Within PBEsol, CrB-type nickel monoboride (at 6 GPa) is found to have an atomic volume of 7.7 A^3/atom. In experiments on NiB (Cmcm) at ambient pressure, the volume is 8.02 Å³/atom (diffraction).
Within PBEsol, lithium cyanamide (Li2CN2) (I4/mmm) (+3% biaxial strain in the (001) plane) is found to have an elastic stiffness c13 of 38.27 GPa, an elastic stiffness c33 of 112.6 GPa, an elastic stiffness c44 of 6.60 GPa, a strain energy E_s of 3.859 meV/atom, an average in-plane stress (tensile positive) of 1.829 GPa and a Poisson's ratio (Voigt–Reuss–Hill average) of 0.351.
TaVMoP3 (P3m1) was studied in PET-OMat-S (machine-learned potential) (remark: without LO-TO splitting), where its highest-frequency Γ mode without LO–TO splitting equals 422 cm-1.
Within PBEsol, Pb2SnS3 (I4/mmm) (on the lattice of Pb2SnSe3) is found to have a mean nearest-neighbour distance of 2.974 Å and a S-site bond length averaged over the 6 nearest neighbours of 3.026 Å.
Within PET-OMAD-S (machine-learned potential), Zr3TiNi4Sn4 (P-43m) is found to have a modulus of rigidity (Hill average) of 69.55 GPa, a Hill-averaged Young's modulus of 176.3 GPa, a maximum phonon frequency at Γ (simulation cell) of 244.9 cm-1, a mixing enthalpy with respect to F-43m TiNiSn and F-43m ZrNiSn of 10.87 meV/atom, a Poisson's ratio (Voigt–Reuss–Hill average) of 0.268 and a polycrystalline longitudinal elastic wave velocity v_l of 5.292 km/s.
NbMoCSi (P3m1) was studied in r2SCAN (remark: doubtful), where its basal-plane resistivity due to electron-phonon scattering at 300 K equals 135.2 μΩ-cm, its ρ_ph(300 K) along c equals 129.4 μΩ-cm, its total EPC strength λ equals 1.328 and its conduction-electron mean free path at 300 K equals 1.061 nm.
Within PET-OMAD-S (machine-learned potential), Ge5Sn (I-4m2) is found to have a modulus of rigidity (Hill average) of 31.02 GPa, a Hill-averaged Young's modulus of 78.92 GPa, an elastic stiffness c11 of 104.1 GPa, an elastic stiffness c12 of 26.22 GPa, an elastic stiffness c13 of 42.78 GPa and an elastic stiffness c33 of 87.81 GPa.
Within r2SCAN, ordered Hf0.5Zr0.5WN2 (I-4m2) is found to have a DOS within ~0.2 eV of E_F of 0.506 states/eV per atom.
ZrSiC2 (R3m) (+2.25% uniaxial strain along [0001]) was studied in PBE, where its calculated min. direct gap equals 0.951 eV.
Within PET-OMAD-S (machine-learned potential), Heusler HfPd2Al (Fm-3m) (at 16 GPa) is found to have a polycrystalline longitudinal elastic wave velocity v_l of 4.882 km/s, a transverse elastic wave velocity in the polycrystal of 1.790 km/s and a Debye temperature (elastic) of 246.8 K. In experiments on HfPd2Al (Fm-3m) at ambient pressure, the Debye temperature is 182 K (polycrystal, calorimetric, T³ term of the low-temperature heat capacity).
ordered Ge0.5Si0.5O2 (I-4) was studied in r2SCAN, where its electron effective mass m* equals 0.54 m_0.
Within PBE, Pt2Al3 (P-3m1) (at 5 GPa) is found to have an atomic volume of 15.8 A^3/atom.
Within GW (G₀W₀@PBE), ordered In0.5Ga0.5N (P3m1) is found to have a calculated band-gap energy of 0.95 eV. Measurements on In0.5Ga0.5N (alloy, wurtzite, P63mc) find a band gap of 1.75 eV (film, 295 K, optical absorption).
Within SevenNet-0 (machine-learned potential), fluorite ceria (-1% biaxial strain in the (001) plane) is found to have a lowest ω_opt(Γ) (< 0 if imaginary) of 238.3 cm-1.
cubic rhenium trioxide (Pm-3m) (+1.2% biaxial strain in the (001) plane) was studied in PBEsol (remark: doubtful), where its ρ(300 K) equals 5.5 μΩ-cm. Experiment gives unstrained ReO3 (Pm-3m) a resistivity of 6.95 μΩ cm (300 K).
Within PBEsol, hexagonal Li3P (P63/mmc) is found to have a D_calc of 1.503 g/cm^3 and a maximum distance from Li to its first-shell neighbors of 2.733 Å. Experiment gives Li3P (P63/mmc) a density of 1.43 g/cm³ (hexagonal).
Within PBEsol, Sr3PbTe4 (Pm-3m) is found to have a B_0 of 37 GPa.
CsSnAs (P6_3mc) was studied in r2SCAN+D3(BJ) (remark: doubtful: it includes the strain energy of another functional's geometry), where its formation energy per atom equals -0.48 eV/atom.
MgZn2Se3 (I-4m2) (on the lattice of MgZn2S3) was studied in PBEsol, where its mean nearest-neighbour distance equals 2.349 Å and its Se-site bond length averaged over the 4 nearest neighbours equals 2.363 Å.
Within PET-OMAD-S (machine-learned potential), YAg2Al (Fm-3m) is found to have an atomic volume of 19.1 A^3/atom.
Within PBEsol, zinc selenide (ZnSe) (P6_3/mmc) is found to have a DOS within ~0.2 eV of E_F of 0.159 states/eV per atom, an average Fermi velocity of 3.525 10⁵ m/s and an energy relative to zinc blende of 271.6 meV/atom.
Within r2SCAN+SOC, BaRh2 (Fd-3m) (on the lattice of SrRh2) is found to have a DOS within ~0.2 eV of E_F of 1.065 states/eV per atom.
cristobalite-type boron arsenate was studied in PET-OMAD-S (machine-learned potential), where its B_0 equals 54 GPa. In the lab, it shows a bulk modulus of 49 GPa (powder, high-pressure X-ray diffraction).
Within HSE06, B3 zinc oxide (remark: doubtful: it includes the strain energy of another functional's geometry) is found to have a total energy with respect to the NaCl-type structure of -136.0 meV/atom.